Simulation summary

crystal & symmetry & case & method & remark & result & observed \\
\hline
CuAu-I ordered InGaAs2 & P-4m2 & +3% uniaxial strain along [001] & DFT-HSE06 & - & cell volume per atom 25.8 Å3/atom & - \\
HfV2SiC4 & P3m1 & - & DFT-PBEsol & - & C33 281.7 GPa; C44 5.14 GPa; Hill-averaged Poisson ratio 0.434 & - \\
LaTaO4 & Cmc21 & - & DFT-PBEsol & - & static relative permittivity 45.7 & LaTaO4 (monoclinic P21/c): static permittivity 21.2 (ceramic, 300 K, infrared reflectivity fit) \\
PtZr2S4Se2 & No. 12 & - & r2SCAN+D3(BJ) & without LO-TO splitting & ω_max(Γ) 327 cm-1 & - \\
KAgC2 & P4/mmm & -1.5% biaxial strain in the (110) plane & r2SCAN+D3(BJ)-ATM & - & E_strain 6.116 meV atom⁻¹; average in-plane stress (σxx + σyy)/2 (tensile > 0) -2.907 GPa & - \\
SnGeO4 & No. 65 & (001)-plane biaxial strain: +1.5% & DFT-HSE06 & - & calculated band-gap energy 2.75 eV & - \\
delta-Al3Pd2 & No. 164 & - & DFT (LDA) & - & wavenumber of the lowest-lying optical phonon at the Brillouin zone centre (negative if imaginary) 150.2 cm-1 & - \\
rhombohedral trinickel carbide & - & (10-10)-plane biaxial strain: -1% & HSEsol & - & cell volume per atom 9.2 Å3/atom & - \\
Al2PdLi & No. 225 & - & DFT-HSE06 & - & calculated band-gap energy 0.00 eV & - \\
InAu3Sc4 & No. 166 & at p = 1.5 GPa & rMS-RPBEl & - & cell volume per atom 20.0 Å3/atom & - \\
elemental rhodium & No. 194 & - & DFT (LDA) & - & cell volume per atom 13.3 Å3/atom & Rh (Fm-3m): volume 13.75 Å³/atom (diffraction) \\
HgK2SiSSe3 & No. 8 & - & PBEsol+D3(BJ) & doubtful: it includes the strain energy of another functional's geometry & formation energy from the elements -0.74 eV/atom & - \\
Pd3Au & I4/mmm & -2.25% biaxial strain in the (100) plane & DFT-r2SCAN & - & length of lattice vector c 7.742 Å; crystal density 13.91 g/cm^3; mean distance to the closest neighbouring atom 2.733 Å; shortest Au–neighbor distance in the first coordination shell 2.748 Å; maximum distance from Au to its first-shell neighbors 2.824 Å; lattice strain Δd/d0 of the (100) planes 3.715 % & - \\
SnCd4Se5 & No. 139 & same cell size and shape as Cd4SnS5 & PET-OMat-S (machine-learned potential) & without LO-TO splitting & ω_max(Γ) 196 cm-1 & - \\
MoReS3Se & P3m1 & - & HSE06+D3(BJ) & - & calculated band-gap energy 0.00 eV & - \\
InSiP & R3m & - & DFT-PBEsol & - & formation energy from the elements -0.09 eV/atom & - \\